Calculated properties

- Ti3NbAl2C2 (P3m1): r2SCAN meta-GGA shear modulus G 125 GPa, modulus of elasticity 297 GPa
- TaNb2C2 (R-3m): r2SCAN meta-GGA compression modulus 264 GPa
- ZrTaP (Pnma): r²SCAN+rVV10 magnetization M 0.0 Bohr magnetons per atom
- LiSrGaN2 (C2/m): r2SCAN meta-GGA shear modulus G 65 GPa, modulus of elasticity 158 GPa
- (1 0 1)-oriented Be2Ge2As3P surface (C2): r2SCAN meta-GGA specific surface energy 1.0 J/m^2
- K4P2O6·4H2O (P2_1/c): r²SCAN+rVV10 V/N 13 Å3/atom; vs experimental value: K2PH4O5 (Cc): volume 12.09 Å³/atom (100 K, diffraction)
- 4H-strontium manganese trioxide (P6_3/mmc): PBE0 calculated minimum direct band gap 4.36 eV, density ρ 5.47 g cm⁻³, signed distance to the hull of all other phases (positive above) -21 meV/atom; vs experimental value: SrMnO3 (4H hexagonal perovskite, P63/mmc): band gap 2.5 eV (film, UV-Vis transmission)
- AuInO2 (P6_3/mmc): HSE06 hybrid DFT calculated band gap 1.1 eV
- YBi2Cu2O4Se2 (I4/mmm), double counting: following, kelvin: 600: r²SCAN+DMFT at 600 K magnetic-ion contribution to the states at the poorer edge of the DMFT gap (0 if there is no gap or a wide band sets it) 0.00 %
- Cs2Na2B10O17 (C2/c): r²SCAN+rVV10 compression modulus 43 GPa
- Ca2Cd3Sn6 (Cmcm): r2SCAN meta-GGA heat of formation -0.3 eV atom⁻¹
- Mg2Ni2H5 (P4/mmm): r2SCAN meta-GGA heat of formation -0.2 eV atom⁻¹
- iron titanium trioxide (P-1): r²SCAN+U V/N 11 Å3/atom; vs experimental value: FeTiO3 (R-3): volume 10.53 Å³/atom (diffraction)
- Ba2OI2 (Ibam): the RPA on formation and cohesion (on r²SCAN's orbitals) E_coh (RPA) 4.17 eV atom⁻¹, ΔEf^RPA -2.49 eV atom⁻¹
- Y2O2(O2) (C2/m), (1 1 -1) surface plane: r2SCAN meta-GGA specific surface energy 1.0 J/m^2
- Hf3TaN (Pm-3m): the RPA on formation and cohesion (on r²SCAN's orbitals) E_coh (RPA) 7.06 eV atom⁻¹, ΔEf^RPA -0.683 eV atom⁻¹